Computed values

[HSE06] (010) Mg2HgSe3 surface [Cc, monoclinic], 19.1 Å thin film: calculated minimum vertical band gap = 2.380 eV
[LDA (VWN)] Ge2SSe [Pmc21]: calculated energy gap = 0.84 eV; vs observed: Ge2SSe (alloy, Pnma): band gap 1.28 eV (optical absorption)
[r2SCAN+SOC] Ta3W4 [I4/mmm, tetragonal] (remark: doubtful: it includes the strain energy of another functional's geometry): formation energy per atom = -0.09 eV/atom
[LDA] Cs2NaBiCl6 [Fm-3m], I substituting for Cl, 1 in 18: ΔE_sub = 0.91 eV
[r2SCAN] AgCu2BiF8 [I422, tetragonal], neutral F vacancy defect, 24-site supercell, all Δμ = 0 relative to the elemental phases: formation energy = 3.76 eV
[PBEsol] RhAuIn4 [P4/mmm]: density of states within about 0.2 eV of the Fermi energy = 0.448 states/eV per atom
[r2SCAN] Ga4Al4As6BiSb [Pm, monoclinic]: calculated energy gap = 0.00 eV
[HSE06] TiAl3-type Pd3In [I4/mmm, tetragonal], Zr-for-In substitution, 1 out of 8: ΔE_sub = -1.28 eV
[HLE17] MgCd3TeSe3 [R3m, rhombohedral]: harmonic average of the effective mass of holes over crystal directions = 0.428 m₀
[PBEsol] Sr2Pd4Zn3In [P-4m2, tetragonal], neutral Sr vacancy defect, 30-site supercell, all Δμ = 0 relative to the elemental phases: formation energy = 3.48 eV
[OFR2] Ti3Ir2NiInAl2 [Amm2, orthorhombic], neutral Al on the Ir site, calculated in a cell of 27 atoms: density of states within about 0.4 eV of the Fermi energy = 0.466 states/eV per atom
[vdW-DF3-opt2] AlB2 (aluminum diboride) [P6/mmm, hexagonal], (11-20) slab, 9.0 Å thin film: density of states within about 0.2 eV of the Fermi energy = 0.206 states/eV per atom